ordered PtGe₀.₅Si₀.₅ (space group Pmma, no. 51) was studied in DFT-PBE (remark: without LO-TO splitting), where its highest phonon wavenumber at q = 0 (without LO–TO splitting) equals 323 cm^-1.
Within PET-MAD-S 1.6 (machine-learned potential), ordered Hf₀.₇₅Ti₀.₂₅ (space group Imm2, no. 44) is found to have a mixing enthalpy (reference states: Hf and Ti, both in space group P63/mmc) of 32.75 meV per atom.
Within DFT-PBEsol, the CuGaSSe (112̄0) surface (space group P3m1, no. 156) (film thickness 3.9 Å) is found to have a valence band maximum below the vacuum level of 5.40 eV.
A Se-on-S substitution (site 1 of 4) in ordered W₀.₂₅Mo₀.₇₅S₂ (space group Pmm2, no. 25) (site fraction 1/16) was studied in PBE+D3(BJ), where its computed max. energy gap near EF equals 0.768 eV and its computed occupied-unoccupied gap equals 0.768 eV.
A neutral S vacancy (site 2 of 4) in TaMoS4 (space group P-3m1) (36-atom cell, from the pure elements) was studied in DFT (LDA) (remark: doubtful: it includes the strain energy of another functional's geometry), where its energy of formation equals 3.38 eV.
the half-Heusler ScNiSb (110) surface (space group F4̄3m, no. 216) (film thickness 10.7 Å) was studied in DFT-PBEsol, where its γ_surf equals 1.59 J/m^2.
Within DFT-PBE, PbZrSe2S (space group Cm) (remark: doubtful: the average over energy may be far from the value at the Fermi level itself, and can even change the other way) is found to have an average DOS within approximately ±0.4 eV of the Fermi level of 0.279 states/eV per atom.
Pb₄SnTeS₄ (space group Cm, no. 8) was studied in DFT-PBEsol, where its volume equals 26.8 Å³ per atom.
Within DFT-HSE06, InScO₃ (space group P3m1, no. 156) is found to have a computed electronic band gap of 3.63 eV.
ZrSn₃Se₈ (space group P3̄m1, no. 164) was studied in HSEsol, where its computed electronic band gap equals 0.72 eV.
Within DFT-r2SCAN, a C-on-N substitution (site 6 of 6) in In₂Ga₃AlN₆ (space group P3m1, no. 156) (site fraction 1/24) is found to have an a-axis length of 3.283 Å, a c-axis lattice parameter of 16.22 Å, a mean dopant-site bond length (CN = 4) of 1.990 Å and a change in cell volume per atom of 0.436 %.
BaSrZr2O6 (space group Pmn21) was studied in rigid-ion Morse (force field), where its volume equals 14.5 Å³ per atom.
Within DFT-PBEsol, AlCo₃ (space group Pm3̄m, no. 221) is found to have a volume of 11.1 Å³ per atom.
Within SevenNet-l3i5 (machine-learned potential), V₄Fe₄BiAs₃ (space group P4̄3m, no. 215) is found to have a speed of sound (shear waves, polycrystal) of 2.167 km/s and a Debye characteristic temperature from elastic data of 295.2 K.
Within DFT-HSE06, the c-Si (001) surface (9.5 Å thick hydrogen-passivated film) is found to have a computed electronic band gap of 1.99 eV. Experiment gives bulk Si (cubic, Fd-3m) a band gap of 1.11 eV.
A freestanding sheet of W₂MoS₆ (space group Cm, no. 8) (2-layer slab) was studied in HSE06@PBE, where its computed electronic band gap equals 1.86 eV.
The (11-20) surface of PbZnSSe (space group P3m1) (5.9 Å film) was studied in DFT-PBEsol (remark: doubtful: the cells may differ in a second way, such as a distortion that only some of them made, so their differences needn't come from the stated change), where its computed smallest direct gap equals 1.699 eV.
Ca₂InN (space group Cmcm, no. 63) was studied in DFT-PBE, where its volume equals 22.4 Å³ per atom. In experiments on it, the volume is 22.16 Å³/atom (diffraction).
Within DFT-PBE, the BaCuP (112̄0) surface (space group P6₃/mmc, no. 194) (film thickness 4.2 Å) is found to have a valence band maximum below the vacuum level of 2.76 eV.
Within DFT-PBEsol, the ordered W₀.₂₅Mo₀.₇₅C (100) surface (space group Imm2, no. 44) (film thickness 5.8 Å) is found to have a work function φ of 4.42 eV.
Within DFT-PBE, the NiCoPtAl₃ (110) surface (space group P4mm, no. 99) (film thickness 8.1 Å) is found to have an average DOS within approximately ±0.2 eV of the Fermi level of 0.518 states/eV per atom.
the Mg₂Cu (010) surface (space group Fddd, no. 70) (film thickness 8.9 Å) was studied in DFT-r2SCAN, where its γ_surf equals 1.10 J/m^2.
Within DFT-PBEsol, the RbAsF₆ (112̄0) surface (space group R3̄, no. 148) (film thickness 3.8 Å) is found to have a γ_surf of 0.08 J/m^2.
TaVNbN₃ (space group P3, no. 143) was studied in DFT-PBEsol, where its mass per unit volume equals 9.574 g/cm3, its mean NN distance equals 2.015 Å, its a-axis length equals 5.092 Å, its c-axis lattice parameter equals 5.666 Å, its Ta–neighbour distance averaged over the 3 closest atoms equals 2.059 Å and its V–neighbour distance averaged over the 3 closest atoms equals 2.002 Å.
Within SCAN, a freestanding sheet of 1T-SnSSe (4-layer slab) (remark: doubtful) is found to have a valence band maximum below the vacuum level of 6.66 eV.
A freestanding sheet of ordered Sb₂Se₁.₅Te₁.₅ (space group C2/m, no. 12) (2-layer slab) was studied in PBE+D3, where its valence band maximum below the vacuum level equals 4.63 eV.
Ti3VCo8Sn4 (space group Pm-3m) was studied in MACE-MPA-0 (machine-learned potential), where its G_VRH equals 44.04 GPa, its VRH Young's modulus equals 121.6 GPa, its ω_max(Γ) of the simulation cell equals 252.3 cm^-1, its E_mix (ref. VCo₂Sn and TiCo₂Sn, both Fm3̄m) equals 0.813 meV per atom and its Poisson's ratio (Voigt–Reuss–Hill average) equals 0.381.
Within DFT-r2SCAN, the (110) surface of TiVGe4 (space group F222) (4.2 Å film) (remark: doubtful: it includes the strain energy of another functional's geometry) is found to have a γ_surf of 1.00 J/m^2.
Within DFT-PBE, the (11-20) surface of TaWMo (space group P3m1) (6.8 Å film) is found to have a mean NN distance of 2.714 Å, a film thickness (nucleus to nucleus) of 4.577 Å and a shortest nearest-neighbor distance of 2.687 Å.
ordered Sn₀.₅Ge₀.₅Te₀.₂₅Se₀.₇₅ (space group Cm, no. 8) was studied in MACE-MPA-0 (machine-learned potential) (remark: doubtful: the cell and its end members may not have kept one structure), where its E_mix (ref. SnGeTe₂ and SnGeSe₂, both Cm) equals -0.132 meV per atom.
Within DFT-PBEsol, CoRhCu₂Al₈ (space group P422, no. 89) is found to have a mass per unit volume of 4.834 g/cm3, a mean NN distance of 2.475 Å, an a-axis length of 5.927 Å, a c-axis lattice parameter of 4.936 Å, a Rh–neighbour distance averaged over the 10 closest atoms of 2.558 Å and a Co–neighbour distance averaged over the 10 closest atoms of 2.476 Å.
The neutral Te vacancy in WSTe (space group P3̄m1, no. 164) (-2.25% biaxial strain in the (0001) plane of the ordered structure, 24-atom supercell, referenced to the pure elements) was studied in DFT-PBEsol (remark: doubtful: it includes the strain energy of another functional's geometry), where its energy of formation equals 1.54 eV.